{"compound": "B₄CCl₆O", "space_group": "R3m", "system": "at 1 GPa", "method": "r2SCAN+D3(BJ)-ATM", "remark": "doubtful", "orientationally averaged effective hole mass (harmonic average) [m0]": 5.765}
{"compound": "hexagonal strontium nickelate", "space_group": "P6₃/mmc", "method": "rev-vdW-DF2", "orientationally averaged effective hole mass (harmonic average) [m0]": 3.371}
{"compound": "ClCsO₂", "space_group": "Cmcm", "system": "+3% biaxial strain in the (100) plane", "method": "DFT-r2SCAN", "orientationally averaged effective hole mass (harmonic average) [m0]": 2.170}
{"compound": "CsNa₂SbSe₄", "space_group": "I4̄2m", "method": "rSCAN", "orientationally averaged effective hole mass (harmonic average) [m0]": 1.715}
{"compound": "Ge₅Mg₂O₈Zn", "space_group": "P4mm", "method": "r2SCAN+rVV10", "remark": "doubtful: the gap is so narrow that the bands may be inverted", "orientationally averaged effective hole mass (harmonic average) [m0]": 1.000}
{"compound": "C₅Si₄Ti", "space_group": "R3m", "system": "+2% uniaxial strain along [1-100], other dimensions held", "method": "DFT-r2SCAN", "orientationally averaged effective hole mass (harmonic average) [m0]": 0.805, "energy relative to the unstrained structure [meV per atom]": 5.823, "uniaxial stress σ (positive in tension) [GPa]": 8.591}
{"compound": "strontium orthovanadate", "space_group": "R3̄m", "system": "+2% biaxial strain in the (10-10) plane", "method": "DFT-r2SCAN", "orientationally averaged effective hole mass (harmonic average) [m0]": 2.023, "energy relative to the unstrained structure [meV per atom]": 5.502, "mean in-plane stress (negative in compression) [GPa]": 3.151}
{"compound": "Na₂SbScSe₄", "space_group": "P2/m", "method": "DFT-HSE06", "remark": "doubtful", "orientationally averaged effective hole mass (harmonic average) [m0]": 0.342}
{"compound": "Bi₂OSr₅Te", "space_group": "P4/mmm", "system": "at 3 GPa", "method": "DFT-PBEsol", "orientationally averaged effective hole mass (harmonic average) [m0]": 0.147}
{"compound": "Hf3PtS2Se6", "space_group": "P2/m", "method": "r2SCAN+D3(BJ)", "orientationally averaged effective hole mass (harmonic average) [m0]": 0.270}
{"compound": "AlCa₂NS₂", "space_group": "Cmc2₁", "method": "DFT-PBEsol", "orientationally averaged effective hole mass (harmonic average) [m0]": 1.821}
{"compound": "Ag2InAlSSe3", "space_group": "P1", "method": "DFT-PBEsol", "orientationally averaged effective hole mass (harmonic average) [m0]": 0.271, "median energy of optical transitions [eV]": 4.309}
{"compound": "BaHfSb2O8", "space_group": "C2/m", "system": "on the lattice of BaHfAs2O8", "method": "DFT-HSE06", "remark": "doubtful", "orientationally averaged effective hole mass (harmonic average) [m0]": 2.551}
{"compound": "Pb₃STe₃Zn", "space_group": "R3m", "method": "DFT-PBEsol", "orientationally averaged effective hole mass (harmonic average) [m0]": 0.609, "median energy of optical transitions [eV]": 3.406}
{"compound": "N₂OZr₂", "space_group": "I4/mmm", "system": "+1% biaxial strain in the (100) plane", "method": "GLLB-SC", "remark": "doubtful", "orientationally averaged effective hole mass (harmonic average) [m0]": 0.880}
{"compound": "Br₆CsPSn", "space_group": "P312", "method": "TM", "remark": "doubtful", "orientationally averaged effective hole mass (harmonic average) [m0]": 3.837}
{"compound": "Co4P4Se3S", "space_group": "R3", "method": "HLE16", "orientationally averaged effective hole mass (harmonic average) [m0]": 0.383}
{"compound": "BrCs₂N₃", "space_group": "P4/mbm", "method": "TASK", "remark": "doubtful", "orientationally averaged effective hole mass (harmonic average) [m0]": 3.921}
{"compound": "Ge₃H₃O₆Y", "space_group": "R3m", "system": "on the lattice of ScGe3O6H3", "method": "DFT-r2SCAN", "remark": "doubtful", "orientationally averaged effective hole mass (harmonic average) [m0]": 3.095}
{"compound": "InGa4AlP6", "space_group": "Pmm2", "system": "+2% uniaxial strain along [001]", "method": "DFT-r2SCAN", "orientationally averaged effective hole mass (harmonic average) [m0]": 0.253, "energy relative to the unstrained structure [meV per atom]": 2.488, "uniaxial stress σ (positive in tension) [GPa]": 1.995}
{"compound": "hafnium tetrachloride", "space_group": "P2/c", "system": "+2% biaxial strain in the (001) plane", "method": "SCAN", "remark": "doubtful", "orientationally averaged effective hole mass (harmonic average) [m0]": 1.823}
{"compound": "tungsten diselenide", "space_group": "P6̄m2", "system": "+1.8% shear strain between [11-20] and [1-100]", "measured": "WSe2 (1H monolayer, P63/mmc): hole mass = 0.4 m_e (monolayer, doped, scanning SET compressibility)", "method": "mTASK", "orientationally averaged effective hole mass (harmonic average) [m0]": 0.904}
{"compound": "Li₂MgS₄Si", "space_group": "I4̄2m", "method": "r2SCAN-L", "orientationally averaged effective hole mass (harmonic average) [m0]": 1.555}
{"compound": "C14H12O8S4", "space_group": "P-1", "system": "+0.5% uniaxial strain along [001]", "method": "rVV10", "remark": "doubtful: the cell isn't fully relaxed", "orientationally averaged effective hole mass (harmonic average) [m0]": 2.147, "energy relative to the unstrained structure [meV per atom]": 0.058, "uniaxial stress σ (positive in tension) [GPa]": 0.069}